Simulation summary

compound; symmetry; system; functional; remark; result; experimental value
KSbCl4; C2/m; -; HSE06+D3(BJ); -; "calculated direct gap E_g,dir 2.883 eV; orientationally averaged effective hole mass (harmonic average) 1.324 m₀"; -
InAl4NAs4; Imm2; on the lattice of GaAl4NAs4; HSE06 hybrid DFT; -; calculated direct gap E_g,dir 1.169 eV; -
Bi2Al3P3S3; Pmm2; -; HSE06 hybrid DFT; -; calculated direct gap E_g,dir 0.653 eV; -
Sn3Br2I4; P-3m1; at 6 GPa; evGW0@PBEsol; -; calculated direct gap E_g,dir 1.841 eV; -
InB4PSb4; I-4; -; r2SCAN meta-GGA; -; calculated direct gap E_g,dir 1.374 eV; -
PbCdF4; #123; at a pressure of 15 GPa; HSE06 hybrid DFT; -; calculated direct gap E_g,dir 5.373 eV; -
InYAl2N4; #156; biaxially strained by +3% in the (0001) plane, cell otherwise fixed; DFT-LDA; -; calculated direct gap E_g,dir 1.188 eV; -
paraelectric LiTaO3; -; [0001], [1-100] shear strain component = +2.25%; evGW0@r2SCAN; -; calculated direct gap E_g,dir 4.999 eV; unstrained LiTaO3 (R3c): smallest direct gap = 4.9 eV (298 K)
AlInSe3; #160; -; TASK; -; calculated direct gap E_g,dir 2.465 eV; -
ordered Zn0.5Hg0.5Se; #115; -; r2SCAN50; -; calculated direct gap E_g,dir 3.325 eV; -
La2BiAsO4Te2; #38; -; HSE12; -; calculated direct gap E_g,dir 1.446 eV; -
Ga4Si2TeSe; I-4; -; r2SCAN meta-GGA; -; calculated direct gap E_g,dir 1.083 eV; -
monoclinic BaBiO3; #12; uniaxial strain ∥ [001]: +3%; DFT-LDA; doubtful: the gap is so narrow that the bands may be crossed or inverted; calculated direct gap E_g,dir 0.941 eV; -
ordered CdS0.25Se0.5Te0.25; #115; -; HSE06 hybrid DFT; -; calculated direct gap E_g,dir 1.464 eV; -
ordered Cs2CaCl2I0.5Br1.5; #38; uniaxial strain ∥ [010]: +1%; HSE06 hybrid DFT; -; "calculated direct gap E_g,dir 5.442 eV; E_strain 0.278 meV/atom; longitudinal stress in uniaxial tension (+) or compression (−) 0.259 GPa"; -
SeO2; #26; -; HSE06+D3; -; calculated direct gap E_g,dir 5.543 eV; -
NaAuC2; #123; biaxially strained by +2% in the (001) plane, cell otherwise fixed; GGA-PBEsol; -; calculated direct gap E_g,dir 1.248 eV; -
ordered BeZn0.5Cd2.5S4; #5; -; HSE06 hybrid DFT; -; calculated direct gap E_g,dir 2.876 eV; -
As2S2Se; #166; biaxially strained by +1.5% in the (0001) plane, cell otherwise fixed; DFT-LDA; -; calculated direct gap E_g,dir 0.814 eV; -
Cd3Zn2S2Te3; Imm2; -; HSE06 hybrid DFT; -; calculated direct gap E_g,dir 1.552 eV; -
AgCd2GaS4; #31; (001) biaxial strain, ε = -3%; HSE06 hybrid DFT; -; calculated direct gap E_g,dir 2.171 eV; unstrained AgCd2GaS4 (Pmn21): band gap = 2.15 eV (300 K)
B2SbAs; #8; uniaxial strain ∥ [100]: +2%; HSE12s; -; "calculated direct gap E_g,dir 1.117 eV; orientationally averaged effective hole mass (harmonic average) 0.276 m₀"; -
ordered Hg0.2Mg0.8S; #82; -; PBE0; -; "calculated direct gap E_g,dir 4.102 eV; median of the energy distribution of optical transitions 8.427 eV"; -
K4TlInCl6; #12; (010) biaxial strain, ε = +1.5%; CAM-B3LYP; -; calculated direct gap E_g,dir 7.145 eV; -
YSc2Al2N5; R3m; -; LAK; -; calculated direct gap E_g,dir 1.725 eV; -
C8H8OSe2; P-1; -; DD-r2SCANH; -; calculated direct gap E_g,dir 3.744 eV; -
ordered Ge0.25Si0.75; #115; -; HSE06@PBE; -; calculated direct gap E_g,dir 1.191 eV; -
Ba3ZnN2O; P4/mmm; -; optB88-vdW; -; calculated direct gap E_g,dir 0.502 eV; -
AgH4C2N3O2; #14; -; HSE06+D3(BJ); -; calculated direct gap E_g,dir 3.815 eV; -
C3H5NS2; #2; at a pressure of 1.5 GPa; HSE06+D3; -; "calculated direct gap E_g,dir 3.777 eV; orientationally averaged effective hole mass (harmonic average) 1.108 m₀"; -
In2ScBN4; #160; -; HSE06 hybrid DFT; -; calculated direct gap E_g,dir 1.779 eV; -
ordered Cd0.75Hg0.25S0.5Te0.5; #6; -; HSE06 hybrid DFT; -; calculated direct gap E_g,dir 0.620 eV; -